Calculations on LaAlGe in #187 with DFT-r2SCAN yield a cell volume per atom of 23.7 Å3/atom. Experimentally, LaAlGe (I41md) has a volume of 23.23 Å³/atom (diffraction). With r2SCAN+U, we obtain for Sr3CoFe2O9 in #12 a cell volume per atom of 11.4 Å3/atom. Calculations on SrPdAgGa2 in #129 with DFT-r2SCAN yield a cell volume per atom of 21.0 Å3/atom. Calculations on TaCoRu2 in #123 with DFT-r2SCAN yield a cell volume per atom of 13.8 Å3/atom. With DFT-r2SCAN, we obtain for LaNi2Si in Cmcm a cell volume per atom of 17.2 Å3/atom. In experiments on LaNi2Si (R-3m), the volume is 17.63 Å³/atom (293 K, diffraction). Calculations on V3Ru4Cu in R-3m with DFT-r2SCAN yield a cell volume per atom of 13.1 Å3/atom. With DFT-r2SCAN, we obtain for Mg5NiAg2 in #55 a cell volume per atom of 17.8 Å3/atom. With DFT-r2SCAN, we obtain for Au4PbP10 in #160 a cell volume per atom of 20.6 Å3/atom. Calculations on Cs3PaNp2Te6 in #12 with r2SCAN+rVV10 yield a cell volume per atom of 40.6 Å3/atom. With DFT-r2SCAN, we obtain for Ca3Co2Sn7 in Cmmm a cell volume per atom of 24.0 Å3/atom. With DFT-r2SCAN, we obtain for YAg2GeSe4 in #8 a cell volume per atom of 23.0 Å3/atom. With DFT-r2SCAN, we obtain for SrNi4C2 in #65 a cell volume per atom of 12.2 Å3/atom. Calculations on PdBi in #14 with DFT-r2SCAN yield a cell volume per atom of 21.4 Å3/atom. In the lab, PdBi (P63/mmc) shows a volume of 22.04 Å³/atom (diffraction). With r2SCAN+rVV10, we obtain for Ba6Te3Se2S in #12 a cell volume per atom of 38.9 Å3/atom. Calculations on ScIr6Si4 in #187 with DFT-r2SCAN yield a cell volume per atom of 14.4 Å3/atom. With DFT-r2SCAN, we obtain for Sc8CTe4Se3 in #166 a cell volume per atom of 21.8 Å3/atom. With r2SCAN+rVV10, we obtain for K2AmCl8 in #12 a cell volume per atom of 31.4 Å3/atom. Calculations on Ni2Rh2Ir5 in C2/m with DFT-r2SCAN yield a cell volume per atom of 13.4 Å3/atom. Calculations on ordered YGa1.5Al1.5 in #47 with DFT-r2SCAN yield a cell volume per atom of 19.0 Å3/atom. With DFT-r2SCAN, we obtain for YbCo2 in Fd-3m a cell volume per atom of 14.9 Å3/atom. Measurements on it find a volume of 15.04 Å³/atom (diffraction). With DFT-r2SCAN, we obtain for KTiTcS3 in P21/m a cell volume per atom of 21.0 Å3/atom. With r2SCAN+U+rVV10, we obtain for VMoO5 in #8 a cell volume per atom of 12.9 Å3/atom. As measured, VMoO5 (P4/n) has a volume of 13.30 Å³/atom (diffraction). With DFT-r2SCAN, we obtain for Sc3ZnC4 in #71 a cell volume per atom of 11.7 Å3/atom. Calculations on ordered Sr0.6Ca0.4 in #166 with DFT-r2SCAN yield a cell volume per atom of 51.3 Å3/atom. With DFT-r2SCAN, we obtain for Mg2BiH in #62 a cell volume per atom of 20.1 Å3/atom. With r2SCAN+rVV10, we obtain for C12H12N4 in P21/c a cell volume per atom of 8.5 Å3/atom. Calculations on C16H16N2O2 in #2 with r2SCAN+rVV10 yield a cell volume per atom of 9.2 Å3/atom. Calculations on TcOCl4 in #14 with r2SCAN+rVV10 yield a cell volume per atom of 23.4 Å3/atom. Calculations on RuV5Te12 in #12 with r2SCAN+rVV10 yield a cell volume per atom of 25.9 Å3/atom. With DFT-r2SCAN, we obtain for Ca2PdZn4Si3 in #115 a cell volume per atom of 17.8 Å3/atom. With DFT-r2SCAN, we obtain for Ca6N2Se3 in #167 a cell volume per atom of 21.8 Å3/atom. Calculations on Cu3AlTe4 in I-42m with r2SCAN+rVV10 yield a cell volume per atom of 25.8 Å3/atom.